First-principles data

ScZr2Zn5 (space group I4/mmm), (100) surface, 4.4 Å film; HISS (remark: doubtful: it includes the strain energy of another functional's geometry); surface energy 1.58 J/m²
rhombohedral Se2Ta (space group R-3m), two-dimensional (2D) nanosheet, 2L; r2SCAN+D3(BJ); work function 4.77 eV [measured: Se2Ta (P63/mmc): work function = 5.5 eV (film, 4 layers, in-situ ultraviolet photoemission)]